DFT results

2H β-GaSe, free-standing 2D crystal, 2 layers; revPBE+D3; computed band gap: 1.74 eV; vs experiment: GaSe (P63/mmc): optical gap = 3.3 eV (nanostructure, 1 layer, cathodoluminescence)